Computed values

Crystal, Symmetry, experiment, Method, Result
GeOF2, "C2/m, #12", -, r2SCAN+rVV10 shifted to the HSE06 gap, long-wavelength limit of the optical refractive index n_∞ 1.54; high-frequency dielectric constant 2.37; 589 nm refractive index 1.55; optical birefringence (λ → ∞) 0.067; birefringence at 589 nm 0.070; reciprocal dispersive power 67
C14H26NiO6, "P-1, #2", -, r2SCAN+rVV10 shifted to the HSE06 gap, long-wavelength limit of the optical refractive index n_∞ 1.65; high-frequency dielectric constant 2.71; 589 nm refractive index 1.67; optical birefringence (λ → ∞) 0.201; birefringence at 589 nm 0.234; reciprocal dispersive power 32
SnBaF6, "R-3m, #166", -, r2SCAN shifted to the HSE06 gap, long-wavelength limit of the optical refractive index n_∞ 1.50; high-frequency dielectric constant 2.24; 589 nm refractive index 1.50; optical birefringence (λ → ∞) 0.023; birefringence at 589 nm 0.024; reciprocal dispersive power 91
Mg2Ba2As3, "C2/m, #12", -, r2SCAN+rVV10 shifted to the HSE06 gap, long-wavelength limit of the optical refractive index n_∞ 2.94; high-frequency dielectric constant 8.63; 589 nm refractive index 3.31; optical birefringence (λ → ∞) 0.146; birefringence at 589 nm 0.312; optical absorption edge at 1 μm⁻¹ (direct transitions only) 1.06 eV
double perovskite OsFeCa2O6, "P2_1/c, #14", -, r2SCAN+U shifted to the HSE06 gap, long-wavelength limit of the optical refractive index n_∞ 2.38; high-frequency dielectric constant 5.67; 589 nm refractive index 2.61; optical birefringence (λ → ∞) 0.033; birefringence at 589 nm 0.050; optical absorption edge at 1 μm⁻¹ (direct transitions only) 2.57 eV
AuCsCl2, "P6_3/mmc, #194", -, r2SCAN+rVV10 shifted to the HSE06 gap, long-wavelength limit of the optical refractive index n_∞ 1.56; high-frequency dielectric constant 2.43; 589 nm refractive index 1.58; optical birefringence (λ → ∞) 0.143; birefringence at 589 nm 0.153; reciprocal dispersive power 37
TaLaO4, "Cmc2_1, #36", "TaLaO4 (monoclinic P21/c): electronic permittivity = 4.63 (ceramic, 300 K, infrared reflectivity fit)", r2SCAN shifted to the HSE06 gap, long-wavelength limit of the optical refractive index n_∞ 2.09; high-frequency dielectric constant 4.36; 589 nm refractive index 2.13; optical birefringence (λ → ∞) 0.021; birefringence at 589 nm 0.024; reciprocal dispersive power 34
Rb2CuCl2F4, I4/mmm, -, r2SCAN shifted to the HSE06 gap, long-wavelength limit of the optical refractive index n_∞ 1.82; high-frequency dielectric constant 3.32; 589 nm refractive index 1.92; optical birefringence (λ → ∞) 0.669; birefringence at 589 nm 0.859; optical absorption edge at 1 μm⁻¹ (direct transitions only) 3.61 eV
Cu2AgLiCl4, "I-42m, #121", -, r2SCAN shifted to the HSE06 gap, long-wavelength limit of the optical refractive index n_∞ 1.85; high-frequency dielectric constant 3.41; 589 nm refractive index 1.90; optical birefringence (λ → ∞) 0.027; birefringence at 589 nm 0.033; reciprocal dispersive power 19
LaSe2F, "P-1, #2", -, r2SCAN shifted to the HSE06 gap, long-wavelength limit of the optical refractive index n_∞ 2.43; high-frequency dielectric constant 5.92; 589 nm refractive index 2.68; optical birefringence (λ → ∞) 0.360; birefringence at 589 nm 0.521; optical absorption edge at 1 μm⁻¹ (direct transitions only) 2.17 eV
MgTiVP3O12, "Cc, #9", -, r2SCAN+U shifted to the HSE06 gap, long-wavelength limit of the optical refractive index n_∞ 1.78; high-frequency dielectric constant 3.18; 589 nm refractive index 1.84; optical birefringence (λ → ∞) 0.051; birefringence at 589 nm 0.086; optical absorption edge at 1 μm⁻¹ (direct transitions only) 2.71 eV
perovskite MnCaO3, "Pnma, #62", -, r2SCAN+U shifted to the HSE06 gap, long-wavelength limit of the optical refractive index n_∞ 2.60; high-frequency dielectric constant 6.77; 589 nm refractive index 2.96; optical birefringence (λ → ∞) 0.019; birefringence at 589 nm 0.028; optical absorption edge at 1 μm⁻¹ (direct transitions only) 2.57 eV
TlC3H2S, "P-1, #2", -, r2SCAN shifted to the HSE06 gap, long-wavelength limit of the optical refractive index n_∞ 2.37; high-frequency dielectric constant 5.61; 589 nm refractive index 2.62; optical birefringence (λ → ∞) 0.261; birefringence at 589 nm 0.356; optical absorption edge at 1 μm⁻¹ (direct transitions only) 2.55 eV
Sb2(PO4)3, R-3, -, r2SCAN shifted to the HSE06 gap, long-wavelength limit of the optical refractive index n_∞ 1.75; high-frequency dielectric constant 3.06; 589 nm refractive index 1.80; optical birefringence (λ → ∞) 0.001; birefringence at 589 nm 0.002; optical absorption edge at 1 μm⁻¹ (direct transitions only) 3.11 eV
UPbNa2O6, "R3, #146", -, r2SCAN shifted to the HSE06 gap + SOC, long-wavelength limit of the optical refractive index n_∞ 2.15; high-frequency dielectric constant 4.61; 589 nm refractive index 2.26; optical birefringence (λ → ∞) 0.007; birefringence at 589 nm 0.010; optical absorption edge at 1 μm⁻¹ (direct transitions only) 2.90 eV
TiRb2Br4F2, "I4/mmm, #139", -, r2SCAN+rVV10 shifted to the HSE06 gap, long-wavelength limit of the optical refractive index n_∞ 1.83; high-frequency dielectric constant 3.36; 589 nm refractive index 1.92; optical birefringence (λ → ∞) 0.202; birefringence at 589 nm 0.295; optical absorption edge at 1 μm⁻¹ (direct transitions only) 2.98 eV
VScAc2O6, "P2_1/c, #14", -, r2SCAN+U shifted to the HSE06 gap, long-wavelength limit of the optical refractive index n_∞ 2.08; high-frequency dielectric constant 4.34; 589 nm refractive index 2.12; optical birefringence (λ → ∞) 0.047; birefringence at 589 nm 0.053; reciprocal dispersive power 34
Li3AgAt4, I-42m, -, r2SCAN shifted to the HSE06 gap + SOC, long-wavelength limit of the optical refractive index n_∞ 2.06; high-frequency dielectric constant 4.23; 589 nm refractive index 2.19; optical birefringence (λ → ∞) 0.004; birefringence at 589 nm 0.007; optical absorption edge at 1 μm⁻¹ (direct transitions only) 2.52 eV
Ag2TlCsCl4, "I222, #23", -, r2SCAN+rVV10 shifted to the HSE06 gap, long-wavelength limit of the optical refractive index n_∞ 1.90; high-frequency dielectric constant 3.61; 589 nm refractive index 1.95; optical birefringence (λ → ∞) 0.058; birefringence at 589 nm 0.059; reciprocal dispersive power 23
half-Heusler NbIrGe, F-43m, -, r2SCAN shifted to the HSE06 gap, long-wavelength limit of the optical refractive index n_∞ 4.12; high-frequency dielectric constant 17.0; 589 nm refractive index 5.24; optical absorption edge at 1 μm⁻¹ (direct transitions only) 1.97 eV; computed offset of the absorption onset above the band gap 0.67 eV; optical absorption edge at 10 μm⁻¹ (direct transitions only) 2.31 eV
PuCe2Cs3Te6, "C2/m, #12", -, r2SCAN+rVV10 shifted to the HSE06 gap, long-wavelength limit of the optical refractive index n_∞ 2.24; high-frequency dielectric constant 5.00; 589 nm refractive index 2.37; optical birefringence (λ → ∞) 0.118; birefringence at 589 nm 0.182; optical absorption edge at 1 μm⁻¹ (direct transitions only) 2.23 eV
Tl2MgF4, I4/mmm, -, r2SCAN shifted to the HSE06 gap, long-wavelength limit of the optical refractive index n_∞ 1.85; high-frequency dielectric constant 3.41; 589 nm refractive index 1.89; optical birefringence (λ → ∞) 0.031; birefringence at 589 nm 0.037; reciprocal dispersive power 25
VPu3Rb2O12, "P1, #1", -, r2SCAN shifted to the HSE06 gap, long-wavelength limit of the optical refractive index n_∞ 1.98; high-frequency dielectric constant 3.91; 589 nm refractive index 2.07; optical birefringence (λ → ∞) 0.139; birefringence at 589 nm 0.196; optical absorption edge at 1 μm⁻¹ (direct transitions only) 2.70 eV
SnLa3Na3S8, "R-3m, #166", -, r2SCAN+rVV10 shifted to the HSE06 gap, long-wavelength limit of the optical refractive index n_∞ 2.28; high-frequency dielectric constant 5.18; 589 nm refractive index 2.44; optical birefringence (λ → ∞) 0.157; birefringence at 589 nm 0.219; optical absorption edge at 1 μm⁻¹ (direct transitions only) 1.91 eV